Computed values

Within hybrid DFT (HSE06), LuSc3B8 (space group P6/mmm) is found to have a single-crystal elastic constant C33 of 405.0 GPa, a single-crystal elastic constant C44 of 192.0 GPa, an E_mix (ref. ScB₂ and LuB₂, both P6/mmm) of 8.879 meV atom⁻¹, a VRH Poisson's ratio of 0.111, a polycrystalline longitudinal sound velocity of 9.390 km/s and a polycrystalline shear wave velocity of 6.213 km/s.

Mg2Zn4S5Se (space group P3m1) was studied in MACE-MPA-0 (machine-learned potential), where its ΔEf equals -0.99 eV per atom.

NbPt3 (space group P63/mmc) was studied in DFT (PBEsol), where its Debye temperature derived from elastic moduli equals 327.4 K.

Within DFT (PBEsol), monoclinic KHfO₃ (space group C2/m) is found to have an isotropic shear modulus μ (Hill approximation) of 46.97 GPa, a polycrystalline Young's modulus (Hill) of 123.3 GPa, a VRH Poisson's ratio of 0.313, a polycrystalline longitudinal sound velocity of 5.240 km/s and a polycrystalline shear wave velocity of 2.735 km/s.

SrAl2Te2Se2 (space group Pnc2) was studied in LC-ωPBE (remark: doubtful: it includes the strain energy of another functional's geometry), where its E_mix (ref. SrAl₂Te₄ and SrAl₂Se₄, both P4/nbm) equals 21.57 meV atom⁻¹.

monoclinic GaInB₃As₅ (space group Cm) was studied in hybrid DFT (HSE06), where its cell volume per atom equals 17.7 A^3/atom.

Within bond-order (force field), hexagonal CdSe (biaxial ε∥ = -1%, (10-10) plane) is found to have an E(ε) − E(0) of 1.409 meV atom⁻¹ and a mean biaxial stress (tension positive) of -0.888 GPa.

Within vdW-DF-C09, trigonal Nb₄CN (space group P-3m1) is found to have a DOS near EF (about ±0.2 eV) of 0.408 states/eV per atom.

Within DD-RSH-CAM, hexagonal Ga₂TeSe (space group P-6m2) is found to have a calculated VBM–CBM gap of 1.24 eV. In the lab, GaTe0.5Se0.5 (alloy, monoclinic, C2/m) shows a band gap of 1.8 eV (nanostructure, photoluminescence).

Within hybrid DFT (HSE06), delafossite AgAlO2 (space group R-3m) (+1.5% shear strain between [0001] and [11-20]) is found to have a calculated min. direct gap of 4.155 eV.

Within DFT (r2SCAN), tetragonal Na₆S₂Se (space group I4/mmm) is found to have a cell volume per atom of 24.0 A^3/atom.

rhombohedral Cd₄ZnSeTe₄ (space group R3m) was studied in DFT (PBEsol), where its ΔEf equals -0.41 eV per atom.

Within DFT-LDA, rhombohedral Ca₂PCl (space group R-3m) is found to have an electron effective mass m* of 0.41 mₑ.

Within DFT (PBEsol), tetragonal TaTi₃C₂N₂ (space group P4/mmm) (fixed HfTi₃C₂N₂ cell) is found to have a DOS near EF (about ±0.2 eV) of 0.363 states/eV per atom.

rhombohedral AgSiP (space group R3m) was studied in PET-OMat-S (machine-learned potential), where its ΔEf equals -0.06 eV per atom.

orthorhombic NbRuIrCo (space group Pmmm) (biaxial ε∥ = -0.8%, (001) plane) was studied in hybrid DFT (HSE06), where its minimum optical phonon frequency ω_min at the Γ point (imaginary modes negative) equals 156.8 cm⁻¹.

Within DFT (PBEsol), BaNiO3 (space group P63mc) (+2% biaxial strain in the (0001) plane, other dimensions held) is found to have an E(ε) − E(0) of 6.601 meV atom⁻¹ and a mean biaxial stress (tension positive) of 3.845 GPa.

Within HSE06+D3(BJ), rhombohedral HfSnPtSe₆ (space group R3) is found to have a cell volume per atom of 23.2 A^3/atom.

trigonal BaMgAg₂In₂ (space group P-3m1) was studied in DFT (PBEsol), where its minimum optical phonon frequency ω_min at the Γ point (imaginary modes negative) equals 49.55 cm⁻¹, its phonon-limited basal-plane resistivity at 300 K equals 19.06 μΩ cm, its phonon resistivity ρph parallel to c at T = 300 K equals 146.3 μΩ cm, its dimensionless electron–phonon coupling λel-ph equals 0.572 and its 300 K electron mean free path equals 6.867 nm.

orthorhombic TlInZnSiTe₄ (space group I222) was studied in SevenNet-0 (machine-learned potential), where its cell volume per atom equals 31.7 A^3/atom.

GeSi6C (space group P3m1) was studied in GFN1-xTB (tight binding) (remark: without LO-TO splitting), where its highest phonon wavenumber at q = 0 (without LO–TO splitting) equals 635 cm⁻¹.

monoclinic In₂Ga₂TeSe₅ (space group Cm) was studied in r2SCAN+rVV10, where its calculated VBM–CBM gap equals 1.17 eV.

trigonal Co₃Ag₂Cu₃ (space group P3m1) was studied in DFT-LDA (remark: doubtful: it includes the strain energy of another functional's geometry), where its ΔEf equals 0.24 eV per atom.

Within Stillinger-Weber (force field), monoclinic Cd₄Hg₂S₃TeSe₂ (space group Cm) (biaxial ε∥ = -1.2%, (001) plane) is found to have a minimum optical phonon frequency ω_min at the Γ point (imaginary modes negative) of 52.33 cm⁻¹.

Within BLYP, hexagonal LaZnGe (space group P6/mmm) is found to have a DOS near EF (about ±0.2 eV) of 0.747 states/eV per atom.

Within DFT (PBEsol), trigonal BaGa₂Si₂ (space group P-3m1) is found to have a density of 4.758 g/cm3, an average nearest-neighbour interatomic distance of 2.648 angstrom, a lattice parameter a of 4.205 angstrom, a unit-cell edge length c of 7.588 angstrom and a mean Ga-site bond distance (CN = 4) of 2.528 angstrom.

Within DFT (PBEsol), triclinic Ag₂InGaSeTe₃ (space group P1) (external pressure of 6 GPa) (remark: doubtful: this method may have relaxed the cell to another structure than the given one) is found to have a cell volume per atom of 25.2 A^3/atom.

MgZnSc4O8 (space group R3m) was studied in DFT (PBEsol), where its minimum optical phonon frequency ω_min at the Γ point (imaginary modes negative) equals 137.3 cm⁻¹, its ⟨ε∞⟩ equals 4.327, its lattice thermal conductivity (κxx + κyy + κzz)/3 at 300 K equals 13.10 W/(m·K), its in-plane (⊥ c) lattice thermal conductivity at 300 K equals 13.93 W/(m·K), its lattice contribution to the c-axis thermal conductivity at 300 K equals 11.44 W/(m·K) and its directionally averaged lattice thermal conductivity at 300 K without isotope scattering equals 13.23 W/(m·K).

cubic LiLuPdSn (space group F-43m) (fixed LiLuNiSn cell) was studied in hybrid DFT (HSE06), where its minimum optical phonon frequency ω_min at the Γ point (imaginary modes negative) equals 158.2 cm⁻¹.

rhombohedral ZnGeIn₄O₈ (space group R3m) was studied in DFT (PBEsol), where its cell volume per atom equals 13.2 A^3/atom.

Rb2LuAgCl6 (space group Fm-3m) was studied in SCAN0, where its cell volume per atom equals 28.9 A^3/atom.

Within TASK, tetragonal CSi₁₁ (space group P-4m2) (remark: doubtful: the gap is so narrow that the bands may be crossed or inverted) is found to have a calculated min. direct gap of 0.104 eV.